Computed values

PBE+D3 run on perovskite EuTiO3 (Pm-3m, #221) finished: elastic constant C33 = 349 GPa, elastic constant C44 = 94.9 GPa, elastic constant C66 = 94.9 GPa; vs lab value: C44 = 116.3 GPa (cubic perovskite, single crystal, 288 K, resonant ultrasound spectroscopy)
optB86b-vdW run on Ti2CS MAX phase finished: elastic constant C33 = 366 GPa, elastic constant C44 = 170 GPa, elastic constant C66 = 121 GPa
HSE06+D3 run on gamma'-MoC (P63/mmc) finished: elastic constant C33 = 544 GPa, elastic constant C44 = 168 GPa, elastic constant C66 = 212 GPa
r²SCAN+D4 run on face-centered cubic Ni finished: elastic constant C33 = 319 GPa, elastic constant C44 = 152 GPa, elastic constant C66 = 152 GPa; vs lab value: C44 = 125 GPa (single crystal, 300 K)
PBE0 run on brucite (Mg(OH)2) finished: elastic constant C33 = 43.1 GPa, elastic constant C44 = 22.0 GPa, elastic constant C66 = 58.3 GPa; vs lab value: C33 = 46.3 GPa (brucite, trigonal, single crystal, 300 K, Brillouin scattering), C44 = 21.7 GPa (brucite, trigonal, single crystal, 300 K, Brillouin scattering)
revPBE+D3 run on α-Al2O3 finished: elastic constant C33 = 466 GPa, elastic constant C44 = 143 GPa, elastic constant C66 = 156 GPa; vs lab value: C33 = 502 GPa (corundum, single crystal, adiabatic), C44 = 147 GPa (corundum, single crystal, adiabatic), C66 = 167.2 GPa (trigonal (rhombohedral), single crystal)
r²SCAN0 run on CsMnBr3 (P63/mmc) finished: elastic constant C33 = 41.8 GPa, elastic constant C44 = 1.9 GPa, elastic constant C66 = 9.2 GPa; vs lab value: C33 = 39.3 GPa (single crystal, 298 K, ultrasonic phase comparison), C44 = 2.9 GPa (single crystal, 298 K, ultrasonic phase comparison)
MS2 run on zircon (ZrSiO4) finished: elastic constant C33 = 478 GPa, elastic constant C44 = 107 GPa, elastic constant C66 = 46.8 GPa; vs lab value: C33 = 490 GPa (zircon, single crystal, nonmetamict), C44 = 113.6 GPa (zircon), C66 = 48.5 GPa (zircon, single crystal, set iii of three)
B3LYP run on wurtzite CuH finished: elastic constant C33 = 135 GPa, elastic constant C44 = 34.9 GPa, elastic constant C66 = 34.0 GPa
BEEF-vdW run on cubic W (Im-3m, #229) finished: elastic constant C33 = 518 GPa, elastic constant C44 = 149 GPa, elastic constant C66 = 149 GPa; vs lab value: C44 = 153 GPa (single crystal)
BEEF-vdW run on cubic zinc telluride ZnTe (F-43m, #216) finished: elastic constant C33 = 57.9 GPa, elastic constant C44 = 27.7 GPa, elastic constant C66 = 27.7 GPa; vs lab value: C44 = 32.1 GPa
optB86b-vdW run on helvine (Be3Mn4Si3O12S) finished: elastic constant C33 = 158 GPa, elastic constant C44 = 50.6 GPa, elastic constant C66 = 50.6 GPa
vdW-DF2 run on PdCrO2 (R-3m) finished: elastic constant C33 = 404 GPa, elastic constant C44 = 45.0 GPa, elastic constant C66 = 66.7 GPa
BEEF-vdW run on rhombohedral Bi2Se3 (R-3m) finished: elastic constant C33 = 13.5 GPa, elastic constant C44 = 4.3 GPa, elastic constant C66 = 23.3 GPa
vdW-DF-cx run on rock salt CsH finished: elastic constant C33 = 26.6 GPa, elastic constant C44 = 5.2 GPa, elastic constant C66 = 5.2 GPa
BLYP run on cubic Eu (Im-3m, #229) finished: elastic constant C33 = 16.6 GPa, elastic constant C44 = 16.0 GPa, elastic constant C66 = 16.0 GPa
revTPSS run on hcp Ho finished: elastic constant C33 = 93.4 GPa, elastic constant C44 = 28.9 GPa, elastic constant C66 = 28.9 GPa; vs lab value: C33 = 79.6 GPa (295 K, measured values compiled by Hearmon), C44 = 25.9 GPa (hexagonal, single crystal, 298 K)
MS2 run on α-MoSi2 (I4/mmm) finished: elastic constant C33 = 530 GPa, elastic constant C44 = 205 GPa, elastic constant C66 = 202 GPa; vs lab value: C33 = 514 GPa (C11b, single crystal, 0 K values), C44 = 204.2 GPa, C66 = 200 GPa (C11b, single crystal, 0 K values)
B3LYP run on alpha-Sr3(PO4)2 finished: elastic constant C33 = 170 GPa, elastic constant C44 = 34.9 GPa, elastic constant C66 = 36.0 GPa
rVV10 run on orthorhombic CsPbBr3 (remark: it relaxed far from the starting structure) finished: elastic constant C33 = 15.7 GPa, elastic constant C44 = 5.8 GPa, elastic constant C66 = 7.6 GPa
AM05 run on eskolaite (Cr2O3) finished: elastic constant C33 = 348 GPa, elastic constant C44 = 154 GPa, elastic constant C66 = 79.8 GPa; vs lab value: C33 = 362 GPa (eskolaite, 298 K), C44 = 159 GPa (single crystal)
SCAN run on Ti3GeC2 (P63/mmc) finished: elastic constant C33 = 355 GPa, elastic constant C44 = 144 GPa, elastic constant C66 = 143 GPa
DFT (LDA) run on rock salt RbI finished: elastic constant C33 = 37.7 GPa, elastic constant C44 = 2.7 GPa, elastic constant C66 = 2.7 GPa; vs lab value: C44 = 2.9 GPa (rock-salt, single crystal, 300 K)
DFT (LDA) run on cubic ZrW2O8 (P213, #198) finished: elastic constant C33 = 157 GPa, elastic constant C44 = 22.9 GPa, elastic constant C66 = 22.9 GPa; vs lab value: C44 = 27.4 GPa (alpha, cubic, 300 K, resonant ultrasound)
DFT (r2SCAN) run on α-WB (I41/amd, #141) finished: elastic constant C33 = 618 GPa, elastic constant C44 = 243 GPa, elastic constant C66 = 270 GPa
DFT (r2SCAN) run on scheelite-type BaMoO4 (I41/a) finished: elastic constant C33 = 85.5 GPa, elastic constant C44 = 28.4 GPa, elastic constant C66 = 33.9 GPa
BEEF-vdW run on distorted-rutile NbO2 (I41/a, #88) finished: elastic constant C33 = 333 GPa, elastic constant C44 = 85.4 GPa, elastic constant C66 = 55.1 GPa; vs lab value: C33 = 388 GPa (single crystal, 293 K), C44 = 94 GPa (single crystal, 293 K), C66 = 57 GPa (single crystal, 293 K)
r²SCANh run on NaMnF3 (Pnma) finished: elastic constant C33 = 98.6 GPa, elastic constant C44 = 22.0 GPa, elastic constant C66 = 28.6 GPa
r²SCAN0 run on hexagonal WC (P-6m2) finished: elastic constant C33 = 1106 GPa, elastic constant C44 = 354 GPa, elastic constant C66 = 276 GPa; vs lab value: C33 = 972 GPa (single crystal), C44 = 328 GPa (single crystal, ultrasonic pulse-echo)
AM05 run on cubic ScF3 finished: elastic constant C33 = 243 GPa, elastic constant C44 = 19.0 GPa, elastic constant C66 = 19.0 GPa
rVV10 run on zinc blende CuCl (F-43m, #216) finished: elastic constant C33 = 58.6 GPa, elastic constant C44 = 9.8 GPa, elastic constant C66 = 9.8 GPa; vs lab value: C44 = 15.7 GPa (cubic ZnS structure)
revPBE run on TbIG (Tb3Fe5O12) finished: elastic constant C33 = 222 GPa, elastic constant C44 = 65.1 GPa, elastic constant C66 = 65.1 GPa